Calculated properties

MACE-MPA-0 (machine-learned potential) predicts that Ca2RuCu3O6 (C2/m, #12) has a volume of 14.2 Å^3/atom.

GGA-PBEsol gives CsHfI3 (P6_3/mmc, #194) a volume of 37.4 Å^3/atom.

r²SCAN predicts that CaAu4P2 (Cmmm, #65) has a volume of 18.4 Å^3/atom.

MACE-MPA-0 (machine-learned potential) gives RhCo2Ir9 (P4/mmm, #123) a volume of 13.9 Å^3/atom.

r²SCAN predicts that Y2Ga4AlInN8 (Amm2, #38) has a volume of 13.3 Å^3/atom.

r²SCAN gives Y5C (R-3m, #166) (under uniaxial strain of +2.4% in the [1-100] direction) a volume of 28.7 Å^3/atom.

r2SCAN+SOC predicts that W6IrRh (Pm-3, #200) has a volume of 15.5 Å^3/atom.

HSE gives NaBeAs (P4/nmm) a volume of 17.2 Å^3/atom. In experiments on NaBeAs (P63/mmc), the volume is 18.85 Å³/atom (diffraction).

GGA-PBEsol predicts that gamma TiAl (under uniaxial strain of -0.5% in the [001] direction) has a volume of 15.8 Å^3/atom.

GGA-PBEsol predicts that SrMoS4 (I4_1/amd, #141) (+1.5% (001) biaxial strain) has a volume of 28.7 Å^3/atom.

GGA-PBEsol gives V2O5 (Pbam) (remark: doubtful: it relaxed to a cell whose proportions differ from the given one's by over 8%) a volume of 13.9 Å^3/atom. Experimentally, V2O5 (Pmmn) has a volume of 12.80 Å³/atom (292 K, diffraction).

PBE+U predicts that BaLa2Mn2O7 (Cmcm, #63) has a volume of 13.8 Å^3/atom.